Simulation summary

GGA-PBE gives a 2D sheet of ReSSe (remark: doubtful) a workfunction of 4.33 eV.

GGA-PBEsol gives tricobalt tetroxide (space group Fd-3m, no. 227) (remark: not the ground state) a volume per atom of 9.1 Å3/atom. When Co3O4 (Fd-3m) is measured, the volume is 9.43 Å³/atom (296 K, diffraction).